{"compound": "CaZrCd4Sb4", "space_group": "P2/m", "system": "-1% biaxial strain in the (001) plane", "method": "PBEsol", "volume per atom [Å³ per atom]": 26}
{"compound": "Co₄Ti₃Al", "space_group": "Im-3m", "method": "PBEsol", "volume per atom [Å³ per atom]": 12}
{"compound": "Ag₅CuGe₂", "space_group": "Pmm2", "method": "MACE-MPA-0 (machine-learned potential)", "volume per atom [Å³ per atom]": 17}
{"compound": "CaCu5-type GdCo₅", "method": "PBEsol", "remark": "not the ground state", "volume per atom [Å³ per atom]": 13, "observed": "volume = 14.12 Å³/atom (diffraction)"}
{"compound": "L10 PdAu", "space_group": "P4/mmm", "method": "PBE", "volume per atom [Å³ per atom]": 17}
{"compound": "TaMoN", "space_group": "P4/nmm", "system": "-1.5% (110) biaxial strain", "method": "r²SCAN", "volume per atom [Å³ per atom]": 12, "observed": "unstrained TaMoN (P4/nmm): volume = 12.34 Å³/atom (diffraction)"}
{"compound": "MoRu₃", "space_group": "P-6m2", "method": "PBE", "volume per atom [Å³ per atom]": 14}
{"compound": "GaY3N4", "space_group": "P3m1", "method": "PET-OMAD-S (machine-learned potential)", "volume per atom [Å³ per atom]": 16}
{"compound": "HgCl2", "space_group": "Cmce", "method": "PBEsol", "volume per atom [Å³ per atom]": 29, "observed": "HgCl2 (Pnma): volume = 27.37 Å³/atom (diffraction)"}
{"compound": "TaW₅N₆", "space_group": "P3m1", "method": "PBE", "volume per atom [Å³ per atom]": 12}
{"compound": "ordered In₀.₂Ga₀.₈P", "space_group": "Imm2", "method": "GFN1-xTB (tight binding)", "volume per atom [Å³ per atom]": 23}
{"compound": "HfTiV₂N₄", "space_group": "P2/m", "system": "+1% (001) biaxial strain", "method": "GFN1-xTB (tight binding)", "remark": "doubtful: it relaxed to a cell whose proportions differ from the given one's by over 8%", "volume per atom [Å³ per atom]": 9}
{"compound": "HgCd₂S₂Se", "space_group": "P3m1", "method": "MACE-MPA-0 (machine-learned potential)", "volume per atom [Å³ per atom]": 28}
{"compound": "TaNbMo₂Ni₁₂", "space_group": "Pmm2", "system": "-2.25% (001) biaxial strain", "method": "LDA", "volume per atom [Å³ per atom]": 11}
{"compound": "MgGa₂Se₄", "space_group": "I-42m", "method": "PET-OMat-S (machine-learned potential)", "volume per atom [Å³ per atom]": 26}
{"compound": "Pt", "space_group": "Fm-3m", "system": "at 10 GPa", "method": "AM05", "volume per atom [Å³ per atom]": 14, "observed": "Pt (Fm-3m) at ambient pressure: volume = 15.08 Å³/atom (diffraction)"}